Calculated properties

C4N5S3 (space group P-1) (at 1 GPa) was studied in HSE06+D3(BJ), where its volume equals 12.8 Å³ per atom. Measurements on C4N5S3 (P-1) at ambient pressure find a volume of 13.91 Å³/atom (293 K, diffraction).

SrBaLiO6At (space group F-43m) was studied in r²SCAN, where its volume equals 13.8 Å³ per atom.

silver zinc niobium oxide (AgZnNbO4) (space group C2) (C2 order) was studied in MACE-MPA-0 (machine-learned potential), where its volume equals 13.5 Å³ per atom.

Within rev-vdW-DF2, Sb2S7 (space group P-1) is found to have a volume of 25.8 Å³ per atom.

Within PET-OMAD-S+D3(BJ) (machine-learned potential), W2S3Se (space group R3m) (R3m order with 5% unlike pairs) is found to have a volume of 17.0 Å³ per atom.

Cs2RhCl2Br4 (space group I4/mmm) was studied in r²SCAN, where its volume equals 32.6 Å³ per atom.

MgHg2Hf3Ti3Ag3 (space group Cmm2) (+1% uniaxial strain along [010]) was studied in PET-OMat-S (machine-learned potential), where its volume equals 19.5 Å³ per atom.

C2H6N10S2 (space group P-1) (-0.5% biaxial strain in the (001) plane) was studied in r²SCAN+D3(BJ), where its volume equals 10.4 Å³ per atom.

Within SOGGA, Ti3V2N4 (space group C2/m) (at 12 GPa) is found to have a volume of 9.3 Å³ per atom.

coronene (C24H12) (at 3 GPa) was studied in r²SCAN+D3(BJ)-ATM, where its volume equals 8.3 Å³ per atom. As measured, C24H12 (P21/c) at ambient pressure has a volume of 9.85 Å³/atom (diffraction).

MgCa5Te5S (space group Cm) (+1.5% biaxial strain in the (100) plane) was studied in GGA-PBEsol, where its volume equals 29.4 Å³ per atom.

the Au-In compound AuIn2 (space group I4/mcm) was studied in HSE, where its volume equals 22.3 Å³ per atom. In experiments on AuIn2 (Fm-3m), the volume is 22.91 Å³/atom (diffraction).

the V-Nb-Mn compound V3NbMn2 (space group P4/mmm) was studied in SevenNet-l3i5 (machine-learned potential), where its volume equals 13.3 Å³ per atom.

Within rVV10, C7H4BrNS (space group P21) (at 4.5 GPa) is found to have a volume of 10.3 Å³ per atom.

Within EAM (force field), the Ni-Cu-Au compound Ni2Cu3Au3 (space group P2/m) is found to have a volume of 13.8 Å³ per atom.

Within r²SCAN, the Sc-Mn-Ru compound Sc4MnRu (space group Pmmn) is found to have a volume of 20.1 Å³ per atom.